compound & symmetry & case & theory & result & experiment \\
\hline
SrAsFeSnO6 & R3 & - & PBE & density 5.276 g/cm³; mean distance to the nearest neighbour 1.997 Å; lattice constant a 5.709 Å; lattice constant c 14.49 Å; mean distance from the Sn site to its 3 nearest neighbours 2.011 Å & - \\
CGe3 & P-4m2 & - & PBE & density 5.424 g/cm³; mean distance to the nearest neighbour 2.192 Å; lattice constant a 3.646 Å; lattice constant c 5.293 Å; mean distance from the C site to its 4 nearest neighbours 2.124 Å & - \\
AgAl4Ir2Ni & Cmmm & - & PBEsol & density 10.09 g/cm³; mean distance to the nearest neighbour 2.568 Å; lattice constant a 6.050 Å; lattice constant b 12.25 Å; lattice constant c 2.927 Å; mean distance from the Ag site to its 8 nearest neighbours 2.700 Å & - \\
Ti4CP2 & P-62m & - & PBE & density 4.586 g/cm³; mean distance to the nearest neighbour 2.241 Å; lattice constant a 10.07 Å; lattice constant c 3.280 Å; mean distance from the Ti site to its first shell of neighbours 2.150 Å & - \\
Cd2STe & P4/mmm & - & PBE & density 6.372 g/cm³; mean distance to the nearest neighbour 2.926 Å; lattice constant a 4.138 Å; lattice constant c 5.852 Å; mean distance from the Cd site to its 6 nearest neighbours 2.926 Å & - \\
TiMo & R-3m & - & PBE & density 7.322 g/cm³; mean distance to the nearest neighbour 2.695 Å; lattice constant a 3.031 Å; lattice constant c 12.30 Å; shortest distance from Mo to another atom 2.695 Å & - \\
GeSb2S4 & I-4m2 & - & r2SCAN & density 4.572 g/cm³; mean distance to the nearest neighbour 2.701 Å; lattice constant a 5.461 Å; lattice constant c 10.82 Å; mean distance from the S site to its first shell of neighbours 2.722 Å & - \\
BiLaOSe2 & P4/nmm & - & PBE+D3(BJ) & density 7.023 g/cm³; mean distance to the nearest neighbour 2.602 Å; lattice constant a 4.111 Å; lattice constant c 14.60 Å; mean distance from the Se site to its first shell of neighbours 2.885 Å & a = 4.157, c = 14.107 Å (powder) \\
AsB3N2 & Imm2 & - & r2SCAN & density 4.548 g/cm³; mean distance to the nearest neighbour 1.662 Å; lattice constant a 2.856 Å; lattice constant b 8.592 Å; lattice constant c 4.029 Å; mean distance from the N site to its 4 nearest neighbours 1.661 Å & - \\
AuS3Y & C2/c & - & PBE & density 5.366 g/cm³; mean distance to the nearest neighbour 2.461 Å; lattice constant a 5.313 Å; lattice constant b 12.11 Å; lattice constant c 7.646 Å; β of the conventional cell 105.9 ° & - \\
BeHg3S3Te & Pmm2 & - & PBEsol & density 8.476 g/cm³; mean distance to the nearest neighbour 2.563 Å; lattice constant a 3.616 Å; lattice constant b 5.615 Å; lattice constant c 8.052 Å; mean distance from the Be site to its 6 nearest neighbours 2.588 Å & - \\
AlGaO3 & R32 & R32-ordered, unlike-pair fraction 29% & PBEsol & density 5.251 g/cm³; mean distance to the nearest neighbour 1.887 Å; lattice constant a 4.888 Å; lattice constant c 26.54 Å & - \\